First-principles data

* BAlPSb [P3m1, No. 156]: DFT-PBE min. optical phonon freq. at Γ (imag. as negative) 89.71 cm⁻¹
* Ta2O5 (tantalum pentoxide) [Cmmm, No. 65], uniaxially strained by -1.5% along [010]: PBE0@PBE calculated smallest valence-to-conduction band gap at the same k-point 5.127 eV; vs experiment: unstrained Ta2O5 (Amm2): band gap = 4.0 eV (powder, diffuse reflectance)